At the PBEsol level, Li3Pd (Fm-3m) shows a lattice parameter a of 6.101 angstrom. Experiment gives it a = 6.187 Å. According to PBEsol, zinc- and silicon-codoped wurtzite Al0.67Sc0.33N, with 4.17% and 4.17% of cation sites occupied, respectively (stress-free, one quasi-random Al28Sc16Si2Zn2N48 cell) (remark: not checked against measurements) has a lattice parameter a of 3.262 angstrom and a unit-cell dimension along the c axis of 4.995 angstrom. According to HSE06, wurtzite BeO doped with 16.7% Zn on the cation sites (stress-free, one quasi-random Be40Zn8O48 cell) (remark: not checked against measurements) has a lattice parameter a of 2.782 angstrom and a unit-cell dimension along the c axis of 4.505 angstrom. According to PBEsol, polar orthorhombic (Pca21) HfO2 with Sn on 6.25% of the cation sites ((001) film at -2% biaxial strain, one quasi-random Hf30Sn2O64 cell) (remark: not checked against measurements) has a lattice parameter a of 5.129 angstrom, a cell length b of 4.917 angstrom and a unit-cell dimension along the c axis of 5.113 angstrom. At the PBEsol level, wurtzite GaN with La on 8.33% of the cation sites ((0001) film at -3% biaxial strain, one quasi-random Ga44La4N48 cell) (remark: not checked against measurements) shows a lattice parameter a of 3.155 angstrom and a unit-cell dimension along the c axis of 5.358 angstrom. According to LDA, TiO2 crystallized in the anatase phase ((001) film strained 50% of the way to the lattice of LaNiO3, space group I41/amd, the ideal anatase cell's axes a ≤ b) (remark: not checked against measurements) has a lattice parameter a of 3.751 angstrom, a unit-cell dimension b of 3.751 angstrom, a length of lattice vector c of 9.429 angstrom and a cell volume per formula unit of 33.16 Å3. At the HSE06 level, zinc- and tungsten-codoped wurtzite GaN, with 6.25% and 2.08% of cation sites occupied, respectively (stress-free, one quasi-random Ga44Zn3WN48 cell) (remark: not checked against measurements) shows a lattice parameter a of 3.198 angstrom and a unit-cell dimension along the c axis of 5.190 angstrom. According to r2SCAN+rVV10, a (001) superlattice of rutile TiO2 and HfO2 (1 and 3 cation planes in turn, stress-free, space group Cmmm, the ideal rutile cell's axes a ≤ b) (remark: not checked against measurements) has a lattice parameter a of 4.762 angstrom, a unit-cell dimension b of 4.762 angstrom, a length of lattice vector c of 3.154 angstrom, a cell volume per formula unit of 35.76 Å3 and a max(abs(α − 90°), abs(β − 90°), abs(γ − 90°)) of 0.1 deg. According to r²SCAN, a random wurtzite Zn0.917Cd0.083O alloy has a lattice parameter a of 3.266 angstrom, a lattice constant c of 5.250 Å, an average Cd-O bond length of 2.175 angstrom and an average O-Zn bond length of 1.975 angstrom. According to HSE06, polar orthorhombic (Pca21) ZrO2 with Al on 6.25% of the cation sites, compensating vacancies on 1.56% of the O sites and uncompensated vacancies on 1.56% of the O sites (stress-free, one quasi-random Zr30Al2O62 cell) (remark: not checked against measurements) has a lattice parameter a of 5.249 angstrom, a cell length b of 5.033 angstrom and a unit-cell dimension along the c axis of 5.056 angstrom. According to r²SCAN, zinc blende GaN co-doped with 12.5% Ca and 12.5% Zr on the cation sites (stress-free, one quasi-random Ga36Ca6Zr6N48 cell) (remark: not checked against measurements) has a lattice parameter a of 4.653 angstrom. At the RPBE level, rock salt titanium(IV) carbide shows a lattice parameter a of 4.359 angstrom. Experimentally, it has a = 4.32 Å. At the r²SCAN level, wurtzite AlN doped with 33.3% In on the cation sites ((0001) film at +1% biaxial strain, one quasi-random Al32In16N48 cell) (remark: not checked against measurements) shows a lattice parameter a of 3.280 angstrom and a unit-cell dimension along the c axis of 5.202 angstrom. According to HSE06, wurtzite AlN doped with 4.17% Y on the cation sites (stress-free, one quasi-random Al46Y2N48 cell) (remark: not checked against measurements) has a lattice parameter a of 3.134 angstrom and a unit-cell dimension along the c axis of 4.997 angstrom. At the PBEsol level, rock salt GaN with Zn on 33.3% of the cation sites and Nb on 16.7% of the cation sites (stress-free, one quasi-random Ga24Zn16Nb8N48 cell) (remark: not checked against measurements) shows a lattice parameter a of 4.305 angstrom. According to PBEsol, wurtzite GaN with Li on 8.33% of the cation sites and P on 8.33% of the cation sites (stress-free, one quasi-random Ga40Li4P4N48 cell) (remark: not checked against measurements) has a lattice parameter a of 3.164 angstrom and a unit-cell dimension along the c axis of 5.164 angstrom. At the r2SCAN+rVV10 level, Gd-doped layered hexagonal Al0.83Sc0.17N (2.08% of cation sites, layers held flat) (stress-free, one quasi-random Al39Sc8GdN48 cell) (remark: not checked against measurements) shows a lattice parameter a of 3.377 angstrom and a unit-cell dimension along the c axis of 4.239 angstrom. At the r²SCAN level, Ir3Si (I4/mcm) shows a lattice parameter a of 5.245 angstrom and a length of lattice vector c of 7.980 angstrom. Experimentally, it has a = 5.22, c = 7.95 Å (U3Si type). At the r2SCAN+rVV10 level, polar orthorhombic ZrO2 (space group 29) with cation-site Fe at 18.8% and compensating O vacancies on 4.69% of the O sublattice (stress-free, one quasi-random Zr26Fe6O61 cell) (remark: not checked against measurements) shows a lattice parameter a of 5.242 angstrom, a cell length b of 5.026 angstrom and a unit-cell dimension along the c axis of 5.067 angstrom. According to PBEsol, perovskite-type BaTiO3 in which tin replaces 4 of the titanium atoms in 8 formula units (one quasi-random cell, stress-free, space group Cc, pseudocubic axes a ≤ b ≤ c) (remark: not checked against measurements) has a lattice parameter a of 4.054 angstrom, a unit-cell dimension b of 4.060 angstrom, a length of lattice vector c of 4.060 angstrom, a cell volume per formula unit of 66.82 Å3, a mean interoctahedral B–X–B bond angle of 176.3 deg and a max(abs(α − 90°), abs(β − 90°), abs(γ − 90°)) of 0.1 deg. At the r²SCAN level, Ga-doped layered hexagonal AlN (8.33% of cation sites, layers held flat) (stress-free, one quasi-random Al44Ga4N48 cell) shows a lattice parameter a of 3.294 angstrom and a unit-cell dimension along the c axis of 4.184 angstrom. At the PBEsol level, zinc- and zirconium-codoped wurtzite AlN, with 8.33% and 8.33% of cation sites occupied, respectively ((0001) film at +1% biaxial strain, one quasi-random Al40Zn4Zr4N48 cell) (remark: not checked against measurements) shows a lattice parameter a of 3.203 angstrom and a unit-cell dimension along the c axis of 4.975 angstrom. At the PBEsol level, LuGe2 (Cmcm) shows a lattice parameter a of 3.9572 angstrom, a unit cell dimension b of 15.2164 angstrom and a length of lattice vector c of 3.8367 angstrom. According to HSE06, polar orthorhombic (Pca21) Hf0.5Zr0.5O2 with Mg on 3.12% of the cation sites, compensating vacancies on 1.56% of the O sites and uncompensated vacancies on 3.12% of the O sites (stress-free, one quasi-random Zr16Hf15MgO61 cell) (remark: not checked against measurements) has a lattice parameter a of 5.230 angstrom, a cell length b of 5.042 angstrom and a unit-cell dimension along the c axis of 5.072 angstrom.